Calculated properties

## Sc3InN4 (P21/m), -0.75% uniaxial strain along [100]
r2SCAN results
effective mass of electrons: 0.47 m_e

## Na2MoO4 (Fd-3m), +2% biaxial strain in the (001) plane, other dimensions held
r2SCAN results
lowest zone-center optical phonon frequency (negative if imaginary): 109.4 cm^-1
⟨ε_∞⟩: 2.758
n_∞ (orientational average): 1.661
signed birefringence (n_ε − n_ω): -0.007
measured: unstrained Na2MoO4 (Fd-3m): refractive index 1.714 (powder, at 589 nm, grain immersion)

## rock-salt KCl (Fm-3m)
LDA results
volume: 28.0 Å^3/atom
measured: volume 30.94 Å³/atom (diffraction)

## zinc telluride (P6_3/mmc)
PBE results
N(E) within ~0.2 eV of E_F: 0.290 states/eV per atom
mean magnitude of the group velocity on the Fermi surface: 5.115 10⁵ m/s